Crystal; Symmetry; System; Theory; Remark; Result; experiment
CsIrS2; P-3m1; -; hybrid DFT (HSE06); -; calculated lowest direct band-gap energy E_dir 2.563 eV; -
S₂Se₂SnTi; C2; -; DFT (PBEsol); -; "ρ 3.673 g cm⁻³; average nearest-neighbour interatomic distance 2.345 angstrom; cell parameter a 8.097 angstrom; lattice constant b 10.33 angstrom; cell length c 5.645 angstrom; lattice parameter β (conventional cell) 131.9 degrees"; -
Cr2Ta2C3; C2/m; +3% biaxial strain in the (010) plane; DFT (PBEsol); without LO-TO splitting; highest Γ-point phonon frequency 708 cm-1; -
AgAuInPd; Pmmm; -; PET-OMat-S (machine-learned potential); -; atomic volume 17.9 Å³/atom; -
Nb₂Se; P4/nmm; -; r²SCAN+D3(BJ); -; atomic volume 18.8 Å³/atom; Nb2Se (C2/m): volume = 18.51 Å³/atom (diffraction)
AcLuNa₂Se₄; P2/m; -; DD-RSH-CAM; -; calculated bandgap 3.37 eV; -
Br₂H₄O₂Zn; C2/m; -; DFT (PBEsol); -; calculated bandgap 3.31 eV; -
hcp Ti; -; (101̄0)-plane biaxial strain: +1%; hybrid DFT (HSE06); -; calculated bandgap 0.00 eV; unstrained Ti (P63/mmc): band gap = 0 eV (a metal, no gap)
AgAsCuO₄; I4̄; shear strain of +3% between the [100] and [001] directions; rev-vdW-DF2; -; magnetic moment per atom 0.14 μB/atom; -
CuInTe₂; I4̄2d; uniaxially strained by -2% along [100]; r²SCAN+SOC; -; atomic volume 30.2 Å³/atom; unstrained CuInTe2 (I-42d): volume = 29.33 Å³/atom (diffraction)
AsCs₂NO₆; Pmm2; -; G0W0+BSE; -; "exciton binding energy (lowest direct state) 3.698 eV; energy of the first bright exciton 4.973 eV; refractive index n at 589 nm with electron-hole interaction 1.603"; -
Nb5In; P4/mmm; +1.2% biaxial strain in the (001) plane; DFT (PBEsol); -; "density of electronic states g(E) within roughly 0.2 eV on either side of the Fermi level 0.757 states/eV per atom; strain energy Es 4.118 meV per atom; mean biaxial stress (tension positive) 3.126 GPa"; -
YNi3Mn2; P6/mmm; -; hybrid DFT (HSE06); -; atomic volume 15.6 Å³/atom; -
Ca₆HfS₆Se₂; Fm3̄m; -; DD-RSH-CAM; -; calculated bandgap 3.95 eV; -
Y₂Zn₂Zr₃; R3m; -; hybrid DFT (HSE06); doubtful: the average over energy may be far from the value at the Fermi level itself, and can even change the other way; density of electronic states g(E) within roughly 0.2 eV on either side of the Fermi level 0.336 states/eV per atom; -
GaRhV₆; Pm3̄; -; DFT (PBEsol); -; atomic volume 13.1 Å³/atom; -